PBE gives cubic HfO$_2$ a cell volume per atom of 10.9 A^3/atom. Experimentally, it has a volume of 11.15 Å³/atom (diffraction).
PBE+D3(BJ) gives WSSe (R3m) a formation enthalpy of -0.76 eV atom⁻¹.